DFT results

When Ga substituting for Cd (site 2 of 2) in MgCd2Zn3Se6 (space group Cm) (1 in 6) is calculated with DFT (r2SCAN) (remark: doubtful), the net spin moment of the cell is 0.500 μB and the largest spin moment on one atom is 0.129 μB. When the (10-10) surface plane of Y2ScGa6 (space group P6/mmm) (6.3 Å slab) is calculated with HISS (remark: doubtful: it includes the strain energy of another functional's geometry), the surface energy is 1.27 J/m². We ran hybrid DFT (HSE06) on Zr replacing La in Rb2LaOsO6 (space group Fm-3m) (1-in-4 replacement) and found that its substitution energy is 0.23 eV. When a neutral vacant Cu site (site 3 of 4) in PdAgCu4Sn2 (space group Pm) (pure-element reservoirs, 32-atom supercell) is calculated with optPBE-vdW (remark: doubtful: it includes the strain energy of another functional's geometry), the formation energy is 0.04 eV. When ordered Zr0.5Ti0.5O2 (space group P2/c) is calculated with DFT-PBEsol, the formation energy is -3.35 eV per atom. Experimentally, ZrTiO4 (Pbcn) has a formation enthalpy of -2024.1 kJ/mol (298 K). We ran DFT-PBEsol on a neutral Sn-on-Cd antisite (site 2 of 3) in Cd5Sn3Se8 (space group R-3m) (32-atom supercell) and found that its density of states within about 0.4 eV of the Fermi level is 0.165 states/eV per atom. We ran OFR2 on a neutral vacant Y site (next to 2 As, 1 Bi and 3 Sb) in Y6As2Sb3Bi (space group P-1) (36-atom supercell) and found that its density of states within about 0.4 eV of the Fermi level is 0.291 states/eV per atom. When a neutral Pt vacancy (site 3 of 4) in Hf2Pt9Ga (space group P4/mmm) (24-atom cell, from the pure elements) is calculated with hybrid DFT (HSE06) (remark: doubtful: it includes the strain energy of another functional's geometry), the formation energy is 2.53 eV. When LiLaAg2P2 (space group P-3m1) is calculated with hybrid DFT (HSE06) (remark: doubtful: it includes the strain energy of another functional's geometry), the formation energy is -0.81 eV per atom. We ran MS1 on the (101) surface plane of TiNb4Ge3 (space group I4/mcm) (11.2 Å slab) and found that its work function is 4.00 eV. We ran DFT-PBEsol on InAl3P2Sb2 (space group Cmm2) and found that its bulk modulus is 64 GPa. We ran hybrid DFT (HSE06) on the (010) surface plane of BiVO4 (space group Pbcn) (11.9 Å slab) and found that its calculated smallest direct gap is 4.018 eV. When the (100) surface plane of Pd7GaAs2 (space group I4/mmm) (7.9 Å slab) is calculated with hybrid DFT (HSE06), the density of states within about 0.2 eV of the Fermi level is 0.270 states/eV per atom. We ran HSEsol+SOC on BaRhCu2 (space group R3m) and found that its density of states within about 0.2 eV of the Fermi level is 0.371 states/eV per atom and its mean Fermi velocity is 6.681 10⁵ m/s. When Mo replacing W in Ti3WAl2 (space group P4/mmm) (1-in-4 replacement) is calculated with optB88-vdW (remark: doubtful: it includes the strain energy of another functional's geometry), the substitution energy is -0.22 eV. When a (101) thin film of Ag6Al (parent-cubic {771} orientation, thickness of about 9 Å, with replacement of the outermost silver by zinc) is calculated with hybrid DFT (HSE06), the work function is 4.04 eV. We ran DFT-PBEsol on cotunnite HfO2 (space group Pnma) and found that its volume is 9.7 Å³ per atom. When HfO2 (P21/c) is measured, the volume is 11.53 Å³/atom (diffraction). We ran HISS on the (11-20) surface plane of SrMgGa4 (space group P-6m2) (11.0 Å slab) and found that its calculated band gap is 0.00 eV. We ran hybrid DFT (HSE06) on the (100) surface plane of CrSnO4 (space group I-4m2) (5.7 Å slab) and found that its ionization energy is 5.94 eV. When LaScPd6 (space group P4/mmm) is calculated with r2SCAN+SOC, the density of states within about 0.4 eV of the Fermi level is 0.416 states/eV per atom. We ran hybrid DFT (HSE06) on a (100) thin film of SrPdZnSn2 (film thickness ~9 Å, plane indexed on the ordered lattice, Au replacing the outermost Pd atoms) and found that its density of states within about 0.2 eV of the Fermi level is 0.395 states/eV per atom. We ran hybrid DFT (HSE06) on the (110) surface of SrCa5Zn4 (space group P4/mmm) (10.4 Å film) and found that its calculated band gap is 0.00 eV. When MgZrTiO5 (space group C2/m) is calculated with LAK (remark: doubtful), the hole mass (harmonic mean over directions) is 1.755 m_e. We ran DFT-PBEsol on the (100) surface plane of LaPdMnGe2 (space group I-4m2) (8.5 Å slab) and found that its mean distance to the nearest neighbour is 2.593 Å, its distance between the film's outermost nuclei is 6.637 Å and its shortest distance between two atoms is 2.437 Å. When Mo substituting for Al in Sr2AlNbO6 (space group Fm-3m) (1 in 4) is calculated with hybrid DFT (HSE06), the calculated widest gap near the Fermi level is 2.121 eV, the calculated gap between filled and empty levels is 1.382 eV, the net spin moment of the cell is 3 μB and the largest spin moment on one atom is 1.632 μB. We ran DFT (r2SCAN) on Pd2AuZn3 (space group P4/mmm) and found that its lattice constant a is 2.950 Å and its lattice constant c is 10.01 Å. When the (11-20) surface plane of Cd2HgSe2Te (space group P3m1) (8.8 Å slab) is calculated with vdW-DF3-opt1 (remark: doubtful: it includes the strain energy of another functional's geometry), the surface energy is 0.32 J/m². We ran hybrid DFT (HSE06) on a (10-10) thin film of CsBr (about 13 Å thick, with potassium in place of the outermost cesium) and found that its calculated smallest direct gap is 5.080 eV. When Sb replacing Se in Gd5Se2O10Br3 (space group C2/m) (1-in-4 replacement) is calculated with PET-OMat-S (machine-learned potential), the substitution energy is -1.04 eV. When K replacing Sr in ordered Ba0.5Sr0.5Al2 (space group F-43m) (1-in-4 replacement) is calculated with WC, the density of states within about 0.4 eV of the Fermi level is 0.531 states/eV per atom. When Pd8In (space group I4/mmm) is calculated with SevenNet-0 (machine-learned potential), the elastic constant C44 is 53.74 GPa, the highest zone-centre vibration of the computed cell is 162.6 cm⁻¹, the Poisson's ratio (Hill average) is 0.402, the longitudinal speed of sound in a polycrystal is 4.264 km/s, the transverse speed of sound in a polycrystal is 1.726 km/s and the elastic Debye temperature is 230.9 K. When Ta replacing Hf in HfMoCr4 (space group F-43m) (1-in-4 replacement) is calculated with r2SCAN+SOC, the density of states within about 0.4 eV of the Fermi level is 1.044 states/eV per atom.